Calculated properties

We ran r²SCAN on tetragonal Ge5Na (No. 113) (+1% [110] uniaxial strain) and found that its DOS within ~0.4 eV of E_F is 0.182 states/eV per atom and its σ_uniaxial (tensile > 0) is 1.357 GPa. When tetragonal CGSe (CuGaSe2) (No. 141) is calculated with DFT-LDA, the density is 6.985 g cm⁻³, the mean nearest-neighbour distance is 2.572 Å, the lattice parameter a is 5.162 Å, the lattice parameter c is 10.39 Å and the smallest separation between any copper atom and another atom is 2.569 Å. Experiment gives CuGaSe2 (chalcopyrite, I-42d) a density of 5.56 g/cm³. When hexagonal ReS2Te2W (No. 187) is calculated with PBE+D3(BJ), the atomic volume is 20 Å^3/atom. We ran Stillinger-Weber (force field) on CdZn5S4Se2 (P3m1) (-0.8% uniaxial strain along [1-100]) and found that its strain energy per atom is 0.393 meV atom⁻¹ and its σ_uniaxial (tensile > 0) is -0.707 GPa. When cubic Br6Cs2CuPb (No. 225) is calculated with r²SCAN, the lattice parameter a is 11.04 Å, the density is 5.017 g cm⁻³ and the mean nearest-neighbour distance is 2.894 Å. When tetragonal KLaSe6Sn2 (No. 123) is calculated with GGA-PBEsol, the atomic volume is 29 Å^3/atom. When orthorhombic ordered Hf0.75Zr0.25O2 (No. 25) (+1.6% (100) biaxial strain, out-of-plane dimension fixed) is calculated with HSE06@PBE, the theoretical bandgap energy is 6.3 eV. We ran GFN1-xTB (tight binding) on trigonal MoNbSSe3 (No. 156) and found that its DOS within ~0.2 eV of E_F is 0.779 states/eV per atom. We ran r²SCAN on orthorhombic B2Fe3Ni (No. 63) (ε_biax = +2% in the (001) plane) and found that its lattice parameter a is 7.252 Å, its b-axis length is 7.411 Å, its lattice parameter c is 4.111 Å, its density is 7.451 g cm⁻³, its mean nearest-neighbour distance is 2.142 Å and its distance from iron to the closest atom in its first coordination shell is 2.192 Å. We ran GGA-PBE on hexagonal AuCo4In3 (No. 187) (at 5 GPa) and found that its DOS within ~0.2 eV of E_F is 0.971 states/eV per atom, its electron spin polarization in an energy window around E_F is -63.20 % and its highest spin magnetic moment among all atomic sites is 1.841 μB. We ran PW91 on TiWCN (R3m) and found that its theoretical bandgap energy is 0.0 eV. When MgZn3O4 (Pm) is calculated with r²SCAN, the atomic volume is 12 Å^3/atom. We ran MACE-MPA-0 (machine-learned potential) on cubic AlCoMnNb (No. 216) (-1.5% (001) biaxial strain, out-of-plane dimension fixed) and found that its lowest q = 0 optical phonon frequency ν_opt (minus sign if imaginary) is 226.4 cm⁻¹. When orthorhombic N2OTi2 (No. 36) is calculated with GGA-PBE (remark: doubtful), the hole conductivity effective mass (directional harmonic mean) is 2.056 mₑ. When In7P5As2 (C2) (C2 order with 52% unlike pairs) is calculated with r²SCAN, the theoretical bandgap energy is 0.8 eV. When monoclinic GeO8Ti3 (No. 5) is calculated with SevenNet-0 (machine-learned potential), the E_form is -2.7 eV atom⁻¹. When orthorhombic Co2NiSi6 (No. 71) is calculated with GGA-PBEsol, the lattice parameter a is 3.760 Å, the b-axis length is 5.334 Å, the lattice parameter c is 11.29 Å, the density is 5.061 g cm⁻³ and the mean nearest-neighbour distance is 2.297 Å. We ran GGA-PBE on an isolated sheet of GeSSe and found that its E_form is -0.2 eV atom⁻¹. We ran Tersoff (force field) on 14H-SiC (P3m1) (+0.8% uniaxial strain along [11-20]) and found that its strain energy per atom is 1.003 meV atom⁻¹ and its σ_uniaxial (tensile > 0) is 3.978 GPa. When tetragonal divanadium nitride (V2N) (No. 141) is calculated with PET-MAD-S 1.6 (machine-learned potential), the atomic volume is 11 Å^3/atom. When SrLuAl4Ge4 (P2/m) (+2.4% biaxial strain in the (001) plane) is calculated with GGA-PBE, the atomic volume is 23 Å^3/atom. When SrMgF4 (R-3m) is calculated with PET-MAD-S 1.6 (machine-learned potential), the atomic volume is 13 Å^3/atom. When SrMgF4 (P21) is measured, the volume is 13.31 Å³/atom (298 K, diffraction). We ran r²SCAN on tetragonal PbSe5Sn4 (No. 139) and found that its atomic volume is 28 Å^3/atom. We ran GGA-PBE on an isolated sheet of BiBr6Sb and found that its EA is 4.1 eV.